DFT results

TlScF6 (R-3), +1.2% uniaxial strain along [0001] by DFT-PBEsol => strain energy Es 0.190 meV per atom, uniaxial tensile stress (negative in compression) 0.337 GPa
SrCaIr₄Ge₄ (Cmmm, no. 65), +0.5% biaxial strain parallel to (001) by DFT-r2SCAN => mean atomic volume 18.6 Å³ per atom
AlBNP (Pmm2, no. 25), uniaxial [001] strain of +2.4%, laterally clamped by OFR2 => near-Fermi-level density of states (DOS, window half-width ≈ 0.2 eV) 0.181 states/eV per atom, mean Fermi velocity ⟨vF⟩ 7.852 10⁵ m/s, strain energy Es 5.003 meV per atom, uniaxial tensile stress (negative in compression) 6.085 GPa
K2HfTeO6 (Fm-3m) by LDA+U (remark: without LO-TO splitting) => highest optical phonon frequency at Γ 858 cm⁻¹
Ti₆ZnAs₂ (P-62m, no. 189) by DFT-HSE06 => C33 183.2 GPa, C44 97.69 GPa, VRH Poisson's ratio 0.265, vL (polycrystal) 6.577 km s⁻¹, polycrystalline transverse sound velocity 3.717 km s⁻¹, Debye characteristic temperature from elastic data 489.7 K
Cs2SnHgBr6 (R-3), +1.2% biaxial strain in the (0001) plane by DFT-r2SCAN => calculated band gap 0.38 eV
Sr₆Bi₃I₂Br (C2/m, no. 12) by DFT-PBEsol => effective mass of electrons 0.15 m_0
Ti₂InZn (P4/mmm, no. 123) by WC => near-Fermi-level density of states (DOS, window half-width ≈ 0.2 eV) 1.063 states/eV per atom, mean Fermi velocity ⟨vF⟩ 2.393 10⁵ m/s
AgSnBi (F-43m, no. 216) by DFT-PBEsol => mean atomic volume 26.5 Å³ per atom
Sn₂PbSi (R3m, no. 160) by DFT-PBEsol => lowest zone-centre optic mode frequency (negative when imaginary) 17.20 cm⁻¹
BaMgYWO₆ (Cm, no. 8) by SCAN (remark: doubtful: it includes the strain energy of another functional's geometry) => heat of formation -2.90 eV/atom
NaAgC₂ (P4/mmm, no. 123) by DFT-r2SCAN => calculated lowest direct bandgap 1.900 eV
β-arsenic(III) telluride, uniaxially strained by -3% along [0001] by CHGNet 0.3.0+D3(BJ) (machine-learned potential) => mean atomic volume 26.9 Å³ per atom [experimental value: unstrained As2Te3 (C2/m): volume 28.45 Å³/atom (diffraction)]
rutile SnO2 (P42/mnm), at 15 GPa by DFT-PBEsol => a-axis lattice constant 4.643 angstrom, lattice parameter c 3.178 angstrom, volumetric mass density 7.307 g/cm3, ⟨dNN⟩ 2.006 angstrom, minimum first-shell distance around Sn 2.006 angstrom, maximum first-shell Sn–neighbour separation r_max 2.039 angstrom [experimental value: SnO2 (cassiterite, P42/mnm) at ambient pressure: density 6.95 g/cm³ (single crystal); SnO2 (rutile, P42/mnm) at ambient pressure: a = 4.738, c = 3.188 Å (299 K, X-ray diffraction)]
CsPbInCl6 (P312) by DFT-r2SCAN => effective mass of electrons 1.24 m_0
chalcopyrite CuGaSe2 (I-42d) by HISS => lowest zone-centre optic mode frequency (negative when imaginary) 67.94 cm⁻¹
PdPt₅Cu₂ (I4/mmm, no. 139) by AM05 (remark: doubtful: it includes the strain energy of another functional's geometry) => heat of formation -0.06 eV/atom
MgZrN2 (R-3m), -2% biaxial strain in the (0001) plane by DFT-r2SCAN => strain energy Es 16.05 meV per atom, mean in-plane normal stress in the tension-positive convention -11.35 GPa
CdIn₄P₄S (R3m, no. 160) by HLE16 => effective mass of electrons 0.12 m_0
TaNb₂Au₆Ga₃ (Cmmm, no. 65) by r²SCAN+SOC => calculated band gap 0.00 eV
BaRhSi₂ (R-3m, no. 166) by SOGGA11 => mean atomic volume 22.3 Å³ per atom
Al₂BAs₃ (Imm2, no. 44), +1% biaxial strain parallel to (100) by TM => strain energy Es 2.560 meV per atom, mean in-plane normal stress in the tension-positive convention 2.108 GPa
Ga₃AlN₄ (R3m, no. 160), uniaxially strained by +1.6% along [11-20] by M11-L => calculated band gap 2.52 eV [experimental value: Al0.25Ga0.75N (alloy): optical gap 4.2 eV (film, nanostructure, 10 K, approximate absorption edge, waveguide layer in GaN quantum dot heterostructure, photoluminescence excitation)]
B₂NP (R3m, no. 160) by DFT-PBEsol => bulk elastic modulus 223 GPa